According to hybrid DFT (HSE06), orthorhombic antiperovskite Ba$_3$GeO has a computed E$_{gap}$ of 0.6 eV. Measurements on it find an optical gap of 0.58 eV (at an unstated temperature, by diffuse reflectance, on a polycrystal). At the r2SCANh level, enargite (Cu$_3$AsS$_4$) shows a computed E$_{gap}$ of 1.0 eV. Measurements on it find a band gap of 1.24 eV. At the DFT (r2SCAN) level, Tl$_4$Ru$_6$O$_{19}$ [R3] shows a computed E$_{gap}$ of 0.0 eV. According to r2SCAN+U+rVV10, NaFe(CO$_3$)(SeO$_3$) [R3] has a computed E$_{gap}$ of 2.3 eV. According to hybrid DFT (HSE06), Y$_2$Th$_3$N$_6$ [C2/m] has a computed E$_{gap}$ of 2.2 eV. At the r2SCANh level, Cu$_3$VO$_4$ [I$\bar{4}$2m] shows a computed E$_{gap}$ of 1.3 eV. In the lab, it shows an optical gap of 1.17 eV (roughly, at an unstated temperature, by diffuse reflectance, on a powder). At the DFT (r2SCAN) level, AgCuAl$_2$Te$_4$ [I$\bar{4}$] shows a computed E$_{gap}$ of 1.6 eV. According to hybrid DFT (HSE06), Rb3GdSc2O6 [C2/m] has a computed E$_{gap}$ of 4.7 eV. According to hybrid DFT (HSE06), Y$_2$S$_3$ [R$\bar{3}$c] has a computed E$_{gap}$ of 3.4 eV. Experiment gives Y2S3 (monoclinic, P21/m) a band gap of 2.58 eV. According to hybrid DFT (HSE06), Ca3Al2P4 [C2/c] has a computed E$_{gap}$ of 1.9 eV. At the DFT (r2SCAN) level, BaMgSe$_2$ [Pnma] shows a computed E$_{gap}$ of 2.6 eV. According to r2SCAN+rVV10, Mg$_7$Al$_2$W$_4$Mo$_4$N$_{18}$H$_2$ [P$\bar{3}$m1] has a computed E$_{gap}$ of 0.3 eV. According to hybrid DFT (HSE06), Sb$_4$TeSe$_5$ [Pmn2$_1$] has a computed E$_{gap}$ of 1.1 eV. At the r2SCAN+U level, Ra3Mo2O9 [P63/mmc] (no spin) shows a computed E$_{gap}$ of 3.1 eV. According to hybrid DFT (HSE06), Cs2Na2SnSi11As10P2 [Pm] has a computed E$_{gap}$ of 1.9 eV. At the DFT (r2SCAN) level, MgIrB [P6$_2$22] shows a computed E$_{gap}$ of 0.0 eV. At the hybrid DFT (HSE06) level, KMgP [P4/nmm] shows a computed E$_{gap}$ of 2.5 eV. At the r2SCAN+rVV10 level, rock salt MgS [Fm$\bar{3}$m] shows a computed E$_{gap}$ of 3.5 eV. At the DFT (r2SCAN) level, K$_3$BaTcSb$_3$F$_{24}$ [Pmm2] shows a computed E$_{gap}$ of 2.2 eV. At the hybrid DFT (HSE06) level, RuP [P2$_1$3] shows a computed E$_{gap}$ of 0.0 eV. At the DFT (r2SCAN) level, Na2Ca3Al2F14 [I213] shows a computed E$_{gap}$ of 8.2 eV. According to DFT (r2SCAN), Mg$_3$TeO$_6$ [C2/c] has a computed E$_{gap}$ of 3.5 eV. According to DFT (r2SCAN), CsBa11Th4Au24Zn8 [P6/mmm] has a computed E$_{gap}$ of 0.0 eV. At the HSE06+D3 level, SiC [R3m] shows a computed E$_{gap}$ of 2.9 eV. As measured, SiC (phase not stated) has a band gap of 3.26 eV.